{"formula": "InGeSb₂", "sg": "R-3m", "xc": "HSE06", "calculated band gap E_g [eV]": 0.0}
{"formula": "Hf4AlPb", "sg": "I422", "xc": "LDA", "volume per atom [Å^3/atom]": 20}
{"formula": "TaZr₂Ge₆", "sg": "C222", "xc": "r2SCAN+SOC", "density of states within about 0.2 eV of the Fermi energy [states/eV per atom]": 0.286}
{"formula": "ordered WS₀.₇₅Se₁.₂₅", "sg": "P3m1", "case": "under biaxial strain of -1.2% in the (0001) plane", "xc": "HSE06+D3(BJ)", "calculated smallest direct gap [eV]": 1.341}
{"formula": "Cs₂TeS₂", "sg": "Cmc2₁", "xc": "HISS", "volume per atom [Å^3/atom]": 37}
{"formula": "CuLuS₂", "sg": "R-3m", "xc": "HSE06", "remark": "doubtful: it includes the strain energy of another functional's geometry", "ΔE_f [eV/atom]": -1.4}
{"formula": "Nb₃Ru₂Mo", "sg": "Amm2", "xc": "r²SCAN", "density of states within about 0.2 eV of the Fermi energy [states/eV per atom]": 0.768, "direction-averaged Drude plasma frequency [eV]": 4.973, "product of resistivity and electron mean free path, averaged over directions [10⁻¹⁶ Ω m²]": 10.05}
{"formula": "Co2Ir2Ni", "sg": "Cm", "xc": "r²SCAN", "ρ_calc [g/cc]": 15.08, "avg. NN distance r_NN [angstrom]": 2.543, "cell length a [angstrom]": 8.142, "unit-cell parameter b [angstrom]": 3.696, "c [angstrom]": 5.762, "angle between the a and c axes of the conventional cell [degrees]": 134.6}
{"formula": "YInO₃", "sg": "Pnma", "xc": "r²SCAN", "cell length a [angstrom]": 5.808, "unit-cell parameter b [angstrom]": 8.119, "c [angstrom]": 5.484, "ρ_calc [g/cc]": 6.466, "avg. NN distance r_NN [angstrom]": 2.166, "smallest first-neighbour distance of indium [angstrom]": 2.131}
{"formula": "Mg₅S₂Se₂Te", "sg": "R3m", "xc": "r²SCAN", "remark": "without LO-TO splitting", "ω_max(Γ) [1/cm]": 392}
{"formula": "Al₆P₃AsSb₂", "sg": "P3m1", "xc": "PET-OMAD-S (machine-learned potential)", "remark": "without LO-TO splitting", "ω_max(Γ) [1/cm]": 433}
{"formula": "NbTiMo₄", "sg": "Cmmm", "xc": "HSE06", "lowest zone-center optical phonon frequency (negative if imaginary) [1/cm]": 197.2}
{"formula": "RbAu3Si", "sg": "R3m", "xc": "r²SCAN", "lowest zone-center optical phonon frequency (negative if imaginary) [1/cm]": 46.87}
{"formula": "SrMgAu₂", "sg": "P4/mmm", "xc": "r²SCAN", "ΔE_f [eV/atom]": -0.6}
{"formula": "chalcopyrite LiInS₂", "sg": "I-42d", "observed": "LiInS2 (Pna21): volume = 22.43 Å³/atom (diffraction)", "xc": "GGA-PBEsol", "volume per atom [Å^3/atom]": 22}
{"formula": "MgAg₂SiSe₄", "sg": "I-42m", "case": "uniaxial strain ∥ [001]: +3%", "xc": "r2SCAN+SOC", "volume per atom [Å^3/atom]": 25}
{"formula": "Zr₄SnC₂As", "sg": "P-6m2", "xc": "GGA-PBEsol", "remark": "doubtful: the average over energy may be far from the value at the Fermi level itself, and can even change the other way", "density of states within about 0.2 eV of the Fermi energy [states/eV per atom]": 0.294}
{"formula": "NaLi₂VS₂Se₂", "sg": "Cmm2", "xc": "HSE06", "m_e* [m0]": 1.97}
{"formula": "Ba₂Lu₂O₅", "sg": "P4/mmm", "case": "external pressure of 4 GPa", "xc": "r²SCAN", "(V − V_0)/V_0 [%]": -3.594}
{"formula": "ScCuGa₂", "sg": "R-3m", "xc": "GGA-PBEsol", "bulk modulus B [GPa]": 93}
{"formula": "SrZnTeO₅", "sg": "C2/c", "xc": "HSE06", "volume per atom [Å^3/atom]": 14}
{"formula": "InAlPAs", "sg": "Pmm2", "case": "ε = +1.5% along [001], all other strain components zero", "xc": "GW (G0W0 from HSE06)", "calculated smallest direct gap [eV]": 1.810}
{"formula": "PbZn₄SSe₄", "sg": "R3m", "xc": "r²SCAN", "volume per atom [Å^3/atom]": 25}
{"formula": "KN3", "sg": "R-3m", "xc": "G0W0+BSE", "binding energy of the lowest Q = 0 exciton [eV]": 4.040, "E_X (lowest bright state) [eV]": 6.424, "n(589 nm) with excitonic effects": 1.522}
{"formula": "Ba₂AuSi", "sg": "R3m", "xc": "r2SCAN+SOC", "density of states within about 0.2 eV of the Fermi energy [states/eV per atom]": 0.657, "average Fermi velocity [10⁵ m/s]": 3.460}
{"formula": "rhombohedral BiFeO₃", "case": "under biaxial strain of -1% in the (10-10) plane", "xc": "HSE06", "lowest zone-center optical phonon frequency (negative if imaginary) [1/cm]": 74.43}
{"formula": "Au₂P₂SeS₃", "sg": "P1", "xc": "HSE06+D3(BJ)", "calculated band gap E_g [eV]": 0.6}
{"formula": "CdNi₂AuN", "sg": "P4/mmm", "xc": "AM05", "ΔE_f [eV/atom]": 0.1}
{"formula": "TaWMo₂", "sg": "C2/m", "xc": "EAM (force field)", "bulk modulus B [GPa]": 263}
{"formula": "Ca3MgCu2", "sg": "P4/mmm", "case": "+1% biaxial strain in the (100) plane", "xc": "r²SCAN", "volume per atom [Å^3/atom]": 25}
{"formula": "Zr₂SSe₂Te", "sg": "P3m1", "xc": "HSE06", "calculated band gap E_g [eV]": 0.0}
{"formula": "GaN", "sg": "R3m", "case": "under biaxial strain of +1.6% in the (0001) plane", "xc": "PET-MAD-S 1.6 (machine-learned potential)", "energy relative to the unstrained structure [meV atom⁻¹]": 7.620, "half-trace of the in-plane stress tensor (compression negative) [GPa]": 6.610}